orthorhombic tin monosulfide (space group Pnma, orthorhombic), (001)-plane biaxial strain: +3%
functional: r²SCAN
volume: 26.1 Å³/atom
observed: unstrained SnS (Pnma): volume 24.54 Å³/atom (diffraction)

calcium bismuthide (space group P-3m1, trigonal)
functional: HSE
remark: doubtful: it relaxed to a cell whose proportions differ from the given one's by over 8%
volume: 35.8 Å³/atom

Sc6WO12 (space group R-3)
functional: HSE
volume: 11.3 Å³/atom
observed: volume 11.66 Å³/atom (diffraction)

Cd4HgSeTe4 (space group I-4, tetragonal)
functional: Stillinger-Weber (force field)
volume: 32.6 Å³/atom